First-principles data

tetragonal Al₃Ba₂GaTe₈ (P4̄2m, tetragonal); r²SCAN; volume: 36.0 Å^3/atom
rutile O₂Ti; MACE-MPA-0 (machine-learned potential); volume: 10.7 Å^3/atom; vs observed: volume 10.41 Å³/atom (diffraction)
tetragonal AlAu₂Zn (P4/mmm, tetragonal); SCAN+rVV10; D(E) averaged from about 0.2 eV below to about 0.2 eV above EF: 0.228 states/eV per atom; average Fermi velocity: 12.48 10⁵ m/s
rhombohedral C₂HfNb (R3̄m, rhombohedral), (112̄0) biaxial strain, ε∥ = +3%, ε⊥ = 0; GGA-PBEsol; average Fermi velocity: 6.046 10⁵ m/s; Drude plasma energy ħω_p averaged over directions: 5.591 eV; ρ0λ averaged over transport directions: 10.44 10⁻¹⁶ Ω m²; energy relative to the unstrained structure: 42.33 meV atom⁻¹; average in-plane stress (σxx + σyy)/2 (tensile > 0): 18.30 GPa